Computed values

epsilon-tellurium(IV) iodide was studied in r2SCAN, where its calculated smallest direct gap equals 1.844 eV.
Sr2SiGeH12 (R-3m) (-1.2% biaxial strain in the (0001) plane) was studied in PBEsol, where its calculated smallest direct gap equals 2.248 eV.
Within r²SCAN+D4, triclinic C$_{30}$H$_{36}$Br$_2$N$_2$O$_4$ (P$\bar{1}$) (at 1 GPa) (remark: doubtful: the cell isn't fully relaxed) is found to have a calculated smallest direct gap of 2.019 eV.
Within HSE06, monoclinic N$_6$Zn (C2) (at 2 GPa) is found to have a calculated smallest direct gap of 4.533 eV and a median energy of the optical transitions of 7.148 eV.
Within HSE06, monoclinic CdInLiSe$_3$ (Cm) is found to have a calculated smallest direct gap of 2.007 eV and a hole mass (harmonic mean over directions) of 0.461 m_e.
Within HSE06, tetragonal BaN$_2$Zr (P4/nmm) is found to have a calculated smallest direct gap of 2.117 eV and a hole mass (harmonic mean over directions) of 0.532 m_e. Experiment gives it a smallest direct gap of 1.99 eV (298 K, diffuse reflectance).
hexagonal silicon(IV) oxide (P6$_3$22) ([0001] axis strained uniaxially by -2.4%) was studied in HSE06, where its calculated smallest direct gap equals 7.302 eV, its energy relative to the unstrained cell equals 6.923 meV/atom and its uniaxial stress, positive in tension equals -5.508 GPa. As measured, unstrained SiO2 (P42/mnm) has an optical gap of 8.75 eV (single crystal, 290 K, optical absorption threshold).
scheelite strontium tungsten oxide ([110] axis strained uniaxially by +1.5%) was studied in DD-RSH-CAM, where its calculated smallest direct gap equals 7.759 eV.
tetragonal CdPb$_4$Te$_5$ (I4/mmm) (+1% (001) biaxial strain) was studied in HSE06, where its calculated smallest direct gap equals 1.345 eV, its energy relative to the unstrained cell equals 2.067 meV/atom and its mean in-plane stress, positive in tension equals 1.012 GPa.
Within HSE06@PBE, Ge₄SSeTe₂ (C2/m) is found to have a calculated smallest direct gap of 0.562 eV.
Within PBEsol, monoclinic Ga$_2$In$_3$P$_5$ (C2) is found to have a calculated smallest direct gap of 0.973 eV.
Within revM11, orthorhombic O$_6$Sb$_2$Te (Cmce) is found to have a calculated smallest direct gap of 7.247 eV and a median energy of the optical transitions of 13.11 eV.
rhombohedral Pb$_7$S$_5$Se$_2$ (R$\bar{3}$m) was studied in HSE06, where its calculated smallest direct gap equals 0.846 eV.
tetragonal NaO$_4$SbTl$_2$ (I$\bar{4}$) was studied in LDA (VWN), where its calculated smallest direct gap equals 1.954 eV.
Within r²SCAN+rVV10, Sn3SSe5 (Cm) is found to have a calculated smallest direct gap of 0.968 eV. As measured, Sn3SSe5 (alloy, P-3m1) has an optical gap of 1.41 eV (300 K, piezoreflectance).
Ba4AsBr5 (Immm) was studied in r2SCAN, where its calculated smallest direct gap equals 1.897 eV.
Within SCAN, orthorhombic Br$_3$ClCs$_2$Ge (Immm) (-1% (001) biaxial strain) is found to have a calculated smallest direct gap of 1.441 eV.
thoreaulite (O$_6$SnTa$_2$) (at 10 GPa) was studied in TASK, where its calculated smallest direct gap equals 2.691 eV.
Mg2Cu4SiGeS6Se2 (Cm) (at 15 GPa) was studied in PBEsol, where its calculated smallest direct gap equals 0.873 eV.
monoclinic Ge$_2$H$_8$N$_2$ (P2$_1$/c) was studied in HSE06+D3, where its calculated smallest direct gap equals 4.176 eV.
alpha-N (Pa-3) (started as Pa-3) was studied in MVS, where its calculated smallest direct gap equals 8.133 eV. As measured, N2 (Pa-3) has an optical gap of 8.5 eV (film, 6 K, VUV absorption).
monoclinic Ba$_3$MoO$_6$ (C2/m) was studied in HSE06, where its calculated smallest direct gap equals 3.765 eV and its median energy of the optical transitions equals 8.496 eV.
trigonal AlN$_6$Sc$_4$Y (P3m1) was studied in evGW0@r²SCAN, where its calculated smallest direct gap equals 2.157 eV.
Within DD-RSH-CAM, C8O4S2 (Pnnm) (on the lattice of C8O4Se2) is found to have a calculated smallest direct gap of 3.799 eV.
rhombohedral O$_8$Rb$_2$Se$_2$Sn (R$\bar{3}$m) was studied in GW (G0W0@HSE06), where its calculated smallest direct gap equals 6.175 eV.
tetragonal In$_3$Ru (P4$_2$/mnm) was studied in r2SCAN, where its calculated smallest direct gap equals 0.771 eV.
Within PBE0, wurtzite cadmium monosulfide (P6$_3$mc) is found to have a calculated smallest direct gap of 2.844 eV. Measurements on it find a band gap of 2.4 eV (295 K).
Within PBE0@PBE, smithsonite (ZnCO3) (R-3c) is found to have a calculated smallest direct gap of 7.688 eV.
Within DD-RSH-CAM, tetragonal AgCu$_2$LiSe$_4$Zr (P$\bar{4}$2m) (+4.5% shear, axes [001] and [100]) is found to have a calculated smallest direct gap of 3.273 eV.
rhombohedral BrCa$_4$HN$_2$ (R$\bar{3}$m) (lattice fixed to that of Sr$_4$N$_2$HBr) was studied in r2SCAN, where its calculated smallest direct gap equals 2.700 eV.
triclinic magnesium disulfate (P$\bar{1}$) was studied in DD-r²SCANH, where its calculated smallest direct gap equals 10.78 eV.
Within MN12-SX, monoclinic AsLiSSe (Cm) (-1% (100) biaxial strain) is found to have a calculated smallest direct gap of 0.978 eV and a median energy of the optical transitions of 1.617 eV.